DFT results

Task: estimate the AM05 result for ordered Ga0.75Al0.25N (#121) (-1.5% uniaxial deformation along [001]).
Answer: computed smallest direct gap 2.448 eV
In the lab, Ga0.75Al0.25N (alloy, P63mc) shows a band gap of 3.95 eV (film, 106 nm, 300 K, spectroscopic ellipsometry).

Q: What does PBEsol give for intermetallic Cu4ZnAl (#12) (-1.5% (100) biaxial strain) (remark: without LO-TO splitting)?
A: The top optical phonon is 338 cm-1.

Task: estimate the PET-OMat-S (machine-learned potential) result for Mg2Hf2AsP3 (#6).
Answer: shear modulus (Hill average) 49.86 GPa, Young's modulus (Hill average) 125.4 GPa, highest zone-centre vibration of the computed cell 316.9 cm⁻¹, energy of mixing from MgHfAs2 and MgHfP2 in the R-3m structure 3.683 meV/atom, Poisson's ratio (Hill average) 0.257 and longitudinal speed of sound in a polycrystal 4.977 km/s

Q: What does PBEsol give for the cesium copper arsenide Cs5CuAs2 (#166) (remark: doubtful)?
A: The mean electronic relative permittivity is 7.881 and the long-wavelength refractive index (mean over directions) is 2.807.

Task: estimate the r2SCAN result for WMoO6 (R3m) (+2% uniaxial strain along [0001]) (remark: without LO-TO splitting).
Answer: top optical phonon 1055 cm-1

Q: What does r2SCAN+rVV10 give for the thallium yttrium telluride TlYTe2 (#160)?
A: The energy of formation is -1.23 eV/atom.

Q: What does OFR2 give for intermetallic TaPt2 (#63) (-0.75% uniaxial deformation along [100])?
A: The density of states within about 0.2 eV of the Fermi level is 0.409 states/eV per atom, the energy relative to the unstrained cell is 4.863 meV/atom and the uniaxial stress, positive in tension is -3.104 GPa.

Task: estimate the MACE-MPA-0 (machine-learned potential) result for SrCa2SnO (P4/mmm).
Answer: energy of formation -1.63 eV/atom

Task: estimate the PBEsol result for CoFeSb (P4/nmm) (remark: doubtful: two programs disagree under PBEsol).
Answer: net moment 0.84 μB/atom

Q: What does PBEsol give for intermetallic ZrZn5Ga (#123)?
A: The density of states within about 0.2 eV of the Fermi level is 0.536 states/eV per atom.

Task: estimate the HSE06+D3 result for SeO2 (Pmc21).
Answer: computed smallest direct gap 5.545 eV

Q: What does vdW-DF2 give for the calcium silver rhodium hydride CaAgRhH6 (#216) (-0.75% uniaxial deformation along [001])?
A: The energy relative to the unstrained cell is 0.136 meV/atom and the uniaxial stress, positive in tension is -0.435 GPa.

Task: estimate the HSE06 result for intermetallic EuMg2Au (#63).
Answer: net moment 1.79 μB/atom

Q: What does r2SCAN+rVV10 give for the magnesium vanadium oxide Mg3VO4 (#13) (-2.4% (100) biaxial strain)?
A: The computed smallest direct gap is 2.490 eV.

Q: What does r2SCAN+rVV10 give for intermetallic Ni3Ga (#139)?
A: The volume is 10.9 Å³/atom.

Q: What does r2SCAN+D3(BJ) give for CoAsO4 (#12) (+2.4% (100) biaxial strain)?
A: The energy relative to the unstrained cell is 19.07 meV/atom and the mean in-plane stress, positive in tension is 11.96 GPa.

Q: What does PBEsol give for Zr6PdIn (Pm-3)?
A: The Poisson's ratio (Hill average) is 0.332, the longitudinal speed of sound in a polycrystal is 4.720 km/s, the transverse speed of sound in a polycrystal is 2.369 km/s and the elastic Debye temperature is 288.5 K.

Q: What does HSE06 give for Ni4Sn5Ge3 (P-43m) (+2.4% uniaxial strain along [001])?
A: The energy relative to the unstrained cell is 4.201 meV/atom and the uniaxial stress, positive in tension is 3.054 GPa.

Task: estimate the r2SCAN result for CuAl3As2Se2 (P-4m2) (on the lattice of CuAl3As2Te2) (remark: doubtful).
Answer: mean electronic relative permittivity 8.061 and long-wavelength refractive index (mean over directions) 2.839

Task: estimate the PBEsol result for intermetallic BaSrMg (#216).
Answer: energy of formation 0.15 eV/atom

Task: estimate the PBEsol result for B3 magnesium telluride (-1% uniaxial deformation along [110]).
Answer: volume 33.3 Å³/atom
Measurements on unstrained MgTe (P63mc) find a volume of 33.00 Å³/atom (diffraction).

Q: What does r2SCAN give for rubidium hydrosulfide (#63) (at a pressure of 3 GPa)?
A: The static permittivity is 5.7.

Q: What does AK13 give for Ba3SiSe3SO (Cm)?
A: The mean electronic relative permittivity is 4.118 and the long-wavelength refractive index (mean over directions) is 2.029.

Q: What does HISS give for the iridium aluminum germanide Ir5Al4Ge (#123) (-2% uniaxial deformation along [110]) (remark: doubtful)?
A: The energy relative to the unstrained cell is 5.457 meV/atom.

Task: estimate the BEEF-vdW result for ScGeNO2 (#74).
Answer: energy of formation -1.63 eV/atom

Task: estimate the PBEsol result for the indium gallium aluminum phosphide InGaAl2P4 (#160) (remark: without LO-TO splitting).
Answer: top optical phonon 441 cm-1

Task: estimate the r2SCAN result for RbCsK3F5 (Cm).
Answer: density 3.384 g/cm³, mean distance to the nearest neighbour 2.675 Å, lattice constant a 12.91 Å, lattice constant b 3.910 Å, lattice constant c 9.623 Å and β of the conventional cell 119.5 °

Task: estimate the PBEsol result for the calcium lead telluride Ca4PbTe5 (#139).
Answer: volume 31.7 Å³/atom

Task: estimate the SevenNet-l3i5 (machine-learned potential) result for the tantalum tungsten niobium phosphide Ta2WNbP4 (#187).
Answer: energy of formation -0.90 eV/atom

Q: What does AM05 give for MgCdZnTe3 (R3m)?
A: The mean electron mass is 0.11 m_e.

Q: What does r2SCAN give for intermetallic CaZrIr2 (#123) (-3% (001) biaxial strain)?
A: The density of states within about 0.2 eV of the Fermi level is 0.329 states/eV per atom, the energy relative to the unstrained cell is 26.56 meV/atom and the mean in-plane stress, positive in tension is -7.422 GPa.

Q: What does PBEsol+U give for the silver lead aluminum telluride AgPbAlTe3 (#8)?
A: The computed smallest direct gap is 0.835 eV.